First-principles data

DFT-r2SCAN predicts that LuGaO₃ in P6₃/mmc has a bulk modulus of 192 GPa.

DFT-r2SCAN gives NaSrMgGaSe₄ in I-4 a magnetic moment of 0.00 μB/atom.

Experimentally, NbO2 (distorted rutile (alpha), I41/a) has a bulk modulus of 230 GPa (powder, equation of state from x-ray diffraction). DFT-r2SCAN predicts that NbO₂ (niobium dioxide) in P2₁/c has a bulk modulus of 229 GPa.

DFT-r2SCAN gives Al6SiTe3O20 in Cmmm a magnetic moment of 0.00 μB/atom.

DFT-r2SCAN gives LaLuSc2O6 in Pmc21 a density of 6.58 g/cm³, an energy above competing phases of 41 meV/atom and a cohesive energy of 7.14 eV/atom.

DFT-r2SCAN predicts that Zn3CoS4 in P-43m (temperature: 300) (remark: without scattering by spins) has a lattice thermal conductivity in its best direction at 300 K by the Boltzmann equation in r2SCAN of 38.06 W/(m K), a mean lattice thermal conductivity with one isotope of each element at 300 K by the Boltzmann equation in r2SCAN of 42.06 W/(m K), a lattice thermal conductivity along a at 300 K by the Boltzmann equation in r2SCAN of 38.06 W/(m K), a lattice thermal conductivity along b at 300 K by the Boltzmann equation in r2SCAN of 38.06 W/(m K) and a lattice thermal conductivity along c at 300 K by the Boltzmann equation in r2SCAN of 38.06 W/(m K).

DFT-r2SCAN gives Ti₇Si₄N₁₃ in R-3m a least plasma energy over polarisations of 0.01 eV, a share of sunlight that a flat surface absorbs of 49 %, a transmittance of daylight through a film 200 nm thick of 3 %, a reflectance at 555 nm of 19 % and a contrast of the reflectance between polarisations at 555 nm of 7 points.

DFT-r2SCAN gives NaTaO₂ in P6₃/mmc a volume of 10.8 Å³/atom.

r2SCAN+DMFT at 600 K predicts that alpha-Sr₂VO₄ (double counting: following, bands: r2scan, kelvin: 600) (remark: with mostly assumed scattering) has a paramagnet's electronic thermal conductivity at 600 K by DMFT of 4.9 W/(m K).

DFT-PBEsol gives La₂Zn₅Si₃ in P4mm a magnetic moment of 0.00 μB/atom.

Boltzmann equation in PET-OMat, on a structure that the potential relaxed and DFT didn't gives Mg(VO)₂(PO₄)₂ in P2₁/c (temperature: 300) a mean width of the phonons, as a share of their frequency, at 300 K by the Boltzmann equation in a learned potential of 1.99 %, a share of the lattice thermal conductivity that is tunnelling between modes at 300 K by the Boltzmann equation in a learned potential of 14.03 %, a share of the heat-carrying phonons' scattering that is by four-phonon collisions at 300 K by the Boltzmann equation in a learned potential of 9.4 % and a free path beyond which half of the heat is carried at 300 K by the Boltzmann equation in a learned potential of 16.1 nm.

DFT-PBEsol gives MgNb₆O₁₆ in Cm a bulk modulus of 179 GPa.

DFT-r2SCAN predicts that TiZn₂Al in P4/mmm has a volume of 14.8 Å³/atom.

r2SCAN+U gives KAgV₂Te₂O₁₂ in Cc a bulk modulus of 107 GPa.

r2SCAN+rVV10 gives a (010)-oriented GaTeCl surface in Pnnm an ionization potential of 6.78 eV.

DFT-PBEsol predicts that LiScRhSb in F-43m has a magnetic moment of 0.00 μB/atom.

DFT-PBEsol gives V-phase Sc₂AlSi₂ a magnetic moment of 0.00 μB/atom.

the Bethe-Salpeter equation (on r2SCAN's bands) gives BaTiF6 in R-3m (gap: G0W0) a binding energy of the lowest singlet exciton by the Bethe-Salpeter equation of 3.124 eV, a height of the first bright exciton above the lowest singlet of 668 meV, a separation of the lowest singlet from the first that isn't dark of 460 meV, a total oscillator strength of the first bright exciton of 0.33 per nm³, a best-polarised oscillator strength of the first bright exciton of 0.5 per nm³ and a height of the lowest singlet exciton above the lowest triplet of 201.3 meV.

DFT-r2SCAN predicts that Ba3Ga2Ge4 in Cmcm has a bulk modulus of 46 GPa.

DFT-r2SCAN gives Be₄Si₁₁H₂₁ in P-1 a calculated Kane energy of the transition across the least direct gap of 0.00 eV.

DFT-r2SCAN gives Zr3Si4Se in Pmmn (spin-orbit: if heavy) a resistivity at 300 K of a square wire 8 nm wide in r2SCAN, with any correction for spin-orbit coupling of 46.8 μΩ cm.

DFT-r2SCAN gives Sr3TiV2O9 in P-3m1 a calculated band gap of 0.00 eV.

DFT-HSE06 gives Ag3AuSb4Te4 in Pc a calculated band gap of 0.53 eV.

DFT-r2SCAN predicts that BiNb₃S₆ in P6₃22 (remark: without spin-orbit coupling) has a calculated band gap of 0.06 eV.

DFT-r2SCAN gives a (011)-oriented Li₄Nd₃Ge₄ surface in Immm a work function of 2.66 eV.

the bands' velocities (r2SCAN, with PBEsol's spin-orbit correction) gives OsIr₃Al₄ in P4/mmm a plasma energy in r2SCAN, with any correction for spin-orbit coupling of 5.24 eV.

r2SCAN+rVV10 predicts that CrVO2(OH)2 in Pmn21 has a volume of 8.3 Å³/atom.

DFT-HSE06 gives ordered SnAs₁.₅P₀.₅ in Imm2 a magnetic moment of 0.00 μB/atom.

DFT-HSE06 gives Mg₃Zn₃Mn₂Mo₇ON₁₄ in P3m1 a calculated band gap of 1.01 eV.

derived from AMSET without the carriers' screening of phonons (r2SCAN's bands fitted to HSE06's, with spin-orbit coupling), and from the phonons' Boltzmann equation (r2SCAN) gives cubic antiperovskite Na₃HTe (temperature: 300) a peak figure of merit with holes at 900 K for the lattice scaled from 300 K of 1.23.

DD-r2SCANH with spin-orbit coupling gives CaGaAl₃ON₄ in R3m a calculated band gap of 5.37 eV.

Experimentally, ScIr3B4 (P63/m) has a volume of 10.69 Å³/atom (diffraction). DFT-r2SCAN gives ScIr₃B₄ in P6₃/m a volume of 10.8 Å³/atom.